DFT results

Li2SeO4·H2O (P1); r2SCAN meta-GGA; magnetic moment: 0.0 μB per atom
cubic Ca3AsBr3 (No. 221); DD-r2SCANH with spin-orbit coupling; calculated band gap: 3.0 eV
cubic AlAuLi2 (No. 216); phonons alone in PBEsol, at 300 K; mean free path of electrons at 300 K: 13.8 nm
trigonal Mg2SrAs2 (No. 164); r2SCAN+rVV10; calculated band gap: 1.7 eV
hexagonal NbC (No. 194); r2SCAN meta-GGA; volume: 11 Å³ per atom; vs measured: NbC (Fm-3m): volume = 11.16 Å³/atom (diffraction)
rhombohedral CuNi3MgLa (No. 160); phonons alone in PBEsol, at 300 K; mean free path of electrons at 300 K: 13.8 nm
rhombohedral NbIrAg2S4 (No. 160); r2SCAN+rVV10, averaged at 300 K; mean hole mass: 0.62 mₑ
trigonal Mg2CaAs2 (No. 164); r2SCAN meta-GGA; formation energy: -1.1 eV per atom